AsPO₂F₆ (space group P1̄), under 4 GPa
functional: PET-OMAD-S+D3(BJ) (machine-learned potential)
remark: without LO-TO splitting
highest zone-center phonon: 1171 cm-1

ScNbCo₄ (space group F4̄3m)
functional: HSE06
remark: without LO-TO splitting
highest zone-center phonon: 348 cm-1

CuAu-ordered CuInS₂ (space group P4̄m2), ε_biax = +3% in the (110) plane
functional: PBEsol
remark: without LO-TO splitting
highest zone-center phonon: 297 cm-1
measured: unstrained CuInS2 (I-42d): highest zone-centre phonon 328 cm⁻¹ (infrared spectroscopy)

AgCu₂ (space group P6₃/mmc)
functional: MACE-MPA-0 (machine-learned potential)
remark: without LO-TO splitting
highest zone-center phonon: 215 cm-1

ordered Mg₀.₅Hg₀.₅Se (space group I4̄2d)
functional: r2SCAN
remark: without LO-TO splitting
highest zone-center phonon: 288 cm-1

V2Co3 (space group I4/mmm), at 16 GPa
functional: PBEsol
remark: without LO-TO splitting
highest zone-center phonon: 339 cm-1

Gd3GaO (space group Pm-3m)
functional: PBEsol
remark: not the ground state; without LO-TO splitting
highest zone-center phonon: 421 cm-1

B₂NSb (space group R3m)
functional: PBEsol
remark: without LO-TO splitting
highest zone-center phonon: 1085 cm-1